Computed values

Crystal	Symmetry	Case	experiment	Functional	Remark	Result
Pd2AuIn	P4/mmm	-	-	r2SCAN	-	density of electronic states g(E) within roughly 0.2 eV on either side of the Fermi level 0.173 states/eV per atom; Fermi velocity averaged over the Fermi surface 6.327 10⁵ m/s; Voigt–Reuss–Hill shear modulus 56.87 GPa; Young's modulus E in the Hill approximation 151.9 GPa; C11 211.6 GPa; C12 118.4 GPa
CdMg2STe2	C222	-	-	PBEsol+D3	-	calculated Eg (direct) 0.579 eV
TlNbO3	P4mm	-	-	HSE06	-	mean atomic volume 17 Å³ per atom
BaAgBi	P63/mmc	-	-	PET-OMat-S (machine-learned potential)	without LO-TO splitting	top zone-centre optical mode 115 1/cm
InGa2BP4	R3m	-	-	LDA	-	mean atomic volume 19 Å³ per atom
FeSi-type PdAl	-	[110]–[001] shear strain: +0.75%	-	PBEsol	-	minimum optical phonon frequency ω_min at the Γ point (imaginary modes negative) 130.9 1/cm
LiScRhAs	F-43m	-	-	PBEsol on HSE06 bands with spin–orbit coupling	-	orientation-averaged electron mobility at 300 K 51.22 cm²/(V s); one-third of the trace of the hole mobility tensor at 300 K 185.9 cm²/(V s)
ScGaN2	R-3m	-	-	SCAN+rVV10	-	calculated Eg (direct) 3.325 eV
Ag2FeSnS4	Fmm2	-	Ag2FeSnS4 (I-42m): volume 22.57 Å³/atom (diffraction)	HSE06	-	mean atomic volume 23 Å³ per atom
Al3BP4	P-4m2	cell parameters taken from Ga3BP4	-	DD-RSH-CAM	-	calculated Eg (direct) 1.808 eV
LaSeO3H	P21/m	-	-	PBEsol	-	low-frequency dielectric constant 10
B2PSb	R3m	under biaxial strain of +4.5% in the (0001) plane, other dimensions fixed	-	WC+SOC	-	calculated energy band gap 0.5 eV